Computed values

With r2SCAN+U, we obtain for CoIn2O4 (space group Fd-3m) an enthalpy of formation of -1.71 eV per atom.
Calculations on Li2MnWO6 (space group R3) with r2SCANh yield a cell volume per atom of 9.3 Å³ per atom.
With r2SCAN+rVV10, we obtain for Ac3SiTe2 (space group #70) a calculated density of 7.30 g/cc, a decomposition energy (negative if stable) of -57 meV/atom, a cohesive energy of the solid of 5.08 eV per atom and a density of states at the Fermi energy of 0.35 per eV per atom.
With r2SCAN+DMFT at 600 K, paramagnetic, we obtain for Mg3NiO4 (space group #139) (double counting: following, bands: r2scan, kelvin: 600) a DMFT band gap in the paramagnetic phase of 5.4 eV, a maximum single-axis long-lived local moment of the paramagnetic phase from DMFT of 1.88 μB and a largest equal-time local moment ⟨m_z²⟩^(1/2) from dynamical mean-field theory (DMFT) of 1.91 μB.
Calculations on Y3Au4Zn2 (120) (space group #38) with r2SCAN yield an E_surf of 1.18 J m-2.
With r2SCAN, we obtain for Y2BC2 (103) (space group #139) a work function of 3.53 eV.
Calculations on Mn5ZnGa4 (space group #123) with r2SCAN yield a calculated density of 7.26 g/cc, a decomposition energy (negative if stable) of 11 meV/atom, a cohesive energy of the solid of 3.09 eV per atom and a density of states at the Fermi energy of 0.48 per eV per atom.
With r2SCAN+U, we obtain for Ba2CoGe2O7 (space group #15) a largest atomic magnetic moment of 2.50 μB, a magnetic polarization J of 0.00 T and an energy of the lowest non-ferromagnetic order relative to the ferromagnetic state of -3 meV per magnetic atom. Experiment gives Ba2CoGe2O7 (P-421m) a saturation moment per atom of 0.275 μB (in a saturating field, in the basal plane, 4 K, magnetization). Experiment gives Ba2CoGe2O7 (melilite type, orthorhombic Cmm2 description, P-421m) an ordered moment of 2.7 μB (single crystal, for Co, 4 K, spherical neutron polarimetry).